Simulation summary

[DFT-r2SCAN] palladium monosilicide in Pm-3m: V/N = 14 Å^3/atom [expt.: PdSi (Pnma): volume = 14.65 Å³/atom (diffraction)]
[MACE-MPA-0 (machine-learned potential)] HfZrTa2Si4 in Pmm2: V/N = 17 Å^3/atom
[SevenNet-l3i5 (machine-learned potential)] HfWTi2O8 in Pmmm: V/N = 12 Å^3/atom
[DFT-r2SCAN] KBiZr2O6 in C2/m, (010) in-plane biaxial strain of +1.5%: V/N = 19 Å^3/atom
[DFT-r2SCAN] Hf4TiC5 in Immm: V/N = 12 Å^3/atom
[vdW-DF-cx] MgHgS2 in R3m, (0001) in-plane biaxial strain of +1.5%: V/N = 25 Å^3/atom
[PET-OMat-S (machine-learned potential)] platinum monogermanide in P213: V/N = 17 Å^3/atom [expt.: PtGe (Pnma): volume = 16.14 Å³/atom (diffraction)]
[PET-OMat-S (machine-learned potential)] SrBaRhO4 in I4mm, +2.4% biaxial strain in the (001) plane: V/N = 15 Å^3/atom
[DFT-PBE] A15 V3Ga in Pm-3n: V/N = 14 Å^3/atom
[PET-OMAD-S (machine-learned potential)] Ta2NbSbO10 in Pm, [100] axis strained uniaxially by -1%: V/N = 14 Å^3/atom
[DFT-r2SCAN] NaAlTe2 in I4/mcm, at 1 GPa: V/N = 28 Å^3/atom
[RPBE] Al3In in I4/mmm, -1% biaxial strain in the (001) plane (remark: doubtful: the k-mesh, or the interpolation on it, may be too coarse): V/N = 20 Å^3/atom